First-principles data

crystal & symmetry & case & theory & remark & result & experiment \\
\hline
tetragonal AlBN$_2$ & P$\bar{4}$m2, tetragonal & neutral missing aluminum atom, 32-site supercell & HSE & doubtful: a hybrid seldom loses a moment, so this one has probably kept a false state from its start & calculated largest gap near E$_F$ 2.912 eV; calculated electronic gap between occupied and empty levels 0.000 eV; net spin magnetization integrated over the cell 0.000 μ_B; maximum local spin moment 0.000 μ_B & - \\
rhodochrosite (manganous carbonate) & R-3c & neutral Vac$_{C}$, 40-atom cell & r2SCAN+rVV10 & - & calculated largest gap near E$_F$ 1.182 eV; calculated electronic gap between occupied and empty levels 0.000 eV & - \\
monoclinic WCl$_3$Br & C2/m, monoclinic & iodine incorporated on the bromine sublattice, 1 of 6 replaced & r2SCAN+D3(BJ) & - & calculated largest gap near E$_F$ 0.879 eV; calculated electronic gap between occupied and empty levels 0.274 eV & - \\
monoclinic tin silicide (SnSi$_2$) & Pm, monoclinic & - & r²SCAN & - & calculated largest gap near E$_F$ 0.426 eV; calculated electronic gap between occupied and empty levels 0.426 eV & - \\
wurtzite CdS & - & rhenium incorporated on the cadmium sublattice, 1 of 18 replaced & DFT-LDA & - & calculated largest gap near E$_F$ 1.296 eV; calculated electronic gap between occupied and empty levels 0.000 eV & undoped CdS (P63mc): band gap 2.5 eV (298 K) \\
orthorhombic magnesium scandium tin nitride (MgSc$_2$SnN$_4$) & Pmm2, orthorhombic & cadmium incorporated on the scandium sublattice (site 1 of 2), 1 of 8 replaced & r2SCAN+rVV10 & doubtful: the moment doesn't fit the electron count, so bands are partly filled on this k-mesh & calculated largest gap near E$_F$ 0.930 eV; calculated electronic gap between occupied and empty levels 0.000 eV & - \\
1T-HfS2 & P-3m1 & Te substituting for Hf, 1 in 9 & HSE & - & calculated largest gap near E$_F$ 2.085 eV; calculated electronic gap between occupied and empty levels 2.085 eV & undoped HfS2 (P-3m1): band gap 2.0 eV (indirect) \\
trigonal barium bismuth selenide (Ba$_2$Bi$_2$Se$_5$) & P$\bar{3}$m1, trigonal & - & HSE06+D3(BJ) & - & calculated largest gap near E$_F$ 1.097 eV; calculated electronic gap between occupied and empty levels 1.097 eV & - \\
Cs2CaCl2I2 & I4/mmm & - & r²SCAN & - & calculated largest gap near E$_F$ 4.962 eV; calculated electronic gap between occupied and empty levels 4.962 eV & - \\
α-SnS & Pnma & - & GGA-PBEsol & doubtful: it relaxed to a cell whose proportions differ from the given one's by over 8% & calculated largest gap near E$_F$ 0.564 eV; calculated electronic gap between occupied and empty levels 0.564 eV & band gap 1.08 eV (orthorhombic) \\
orthorhombic AgCNS & Pnnm, orthorhombic & selenium incorporated on the nitrogen sublattice, x_Se = 25% & HSEsol & - & calculated largest gap near E$_F$ 1.187 eV; calculated electronic gap between occupied and empty levels 1.187 eV; net spin magnetization integrated over the cell 1 μ_B; maximum local spin moment 0.380 μ_B & AgCNS (C2/c): band gap 3.4 eV (powder, nanostructure, diffuse reflectance) \\
tetragonal gallium aluminum phosphide (Ga$_6$AlP$_7$) & I$\bar{4}$m2, tetragonal & indium incorporated on the gallium sublattice (site 1 of 3), x_In = 16.7% & HSE & - & calculated largest gap near E$_F$ 2.122 eV; calculated electronic gap between occupied and empty levels 2.122 eV & - \\